crystal	symmetry	case	functional	remark	result	lab value
CaCuO2	P4/mmm	-	r2SCAN	-	elastic constant C13 34.22 GPa; elastic constant C33 199.3 GPa; elastic constant C44 40.48 GPa; ν_H 0.271; polycrystalline longitudinal sound velocity 6.978 km/s; transverse wave speed c_T in a polycrystalline solid 3.913 km/s	-
TaTi2N3	R32	-	optB88-vdW	-	theoretical bandgap 0.0 eV	-
Pb2HfTiO6	P4/mmm	initial structure: P4/mmm	MACE-MPA-0 (machine-learned potential)	-	volume 14 Å3/atom	-
CuAlSiSe4	Aem2	-	r2SCAN	doubtful: it includes the strain energy of another functional's geometry	E_f -0.5 eV atom⁻¹	-
Sr2TiSnO6	P4/mmm	-	PBEsol	-	E_f -2.8 eV atom⁻¹	-
KSrCO3F	P-6m2	+1.5% uniaxial strain along [0001]	PBEsol	-	volume 16 Å3/atom	unstrained KSrCO3F (P-6m2): volume 16.07 Å³/atom (293 K, diffraction)
ZrTiSi4	F222	-	r2SCAN	-	DOS near E_F (about ±0.2 eV) 0.337 states/eV per atom	-
RhCo	P-6m2	+2% isotropic strain within the (0001) plane	PBEsol	-	volume 13 Å3/atom	-
anatase-type tin dioxide	-	uniaxial strain ∥ [110]: -1%	PBE	-	energy difference ΔE with respect to the unstrained lattice 0.428 meV/atom; uniaxial stress (+ tensile, − compressive) -0.936 GPa	-
BrF3	Cmc21	+2% uniaxial strain along [001]	r²SCAN+D3(BJ)	doubtful	effective mass of electrons 1.58 mₑ	-
Zr4ZnGeC2	P-6m2	-	SevenNet-0 (machine-learned potential)	-	elastic constant C44 46.45 GPa	-
NaV4O8	C2/m	-	r2SCAN	-	total magnetic moment per atom 0.1 Bohr magnetons per atom	-
In5GaNAs5	Cm	-	r2SCAN	doubtful: it includes the strain energy of another functional's geometry	E_f -0.3 eV atom⁻¹	-
WO2F2 (tungsten difluoride dioxide)	Pmc2_1	-2% isotropic strain within the (100) plane	rev-vdW-DF2	doubtful	effective mass of electrons 0.58 mₑ	-
normal spinel magnesium orthostannate	-	-	HSE03	-	theoretical bandgap 3.4 eV	-
Y2ScGaN4	R-3m	uniaxial strain ∥ [1-100]: -4.5%	mBJ	-	hole effective mass m_h* harmonically averaged over directions 0.556 mₑ	-